r2SCAN with spin-orbit coupling run on Rb3Sb7 (R3m) finished: spin splitting at the valence edge in r2SCAN = 6 meV, Rashba coefficient of the valence edge in r2SCAN = 0.27 eV Å, share of the valence edge's spins on one axis in r2SCAN = 88 %, overall share of the valence edge's spins on one axis in r2SCAN = 61 %, spin splitting at the conduction edge in r2SCAN = 5 meV
r²SCAN run on LiNbO2 (P-6m2, #187) finished: volume = 9.8 Å³/atom; vs observed: LiNbO2 (P63/mmc): volume = 9.66 Å³/atom (diffraction)
r2SCAN+rVV10 run on Rb2AgPdI6 (P21/c, #14) finished: energy of formation = -0.82 eV/atom
r2SCAN+rVV10 run on CsCaCl3 (R-3c, #167) finished: net moment = 0.00 μB/atom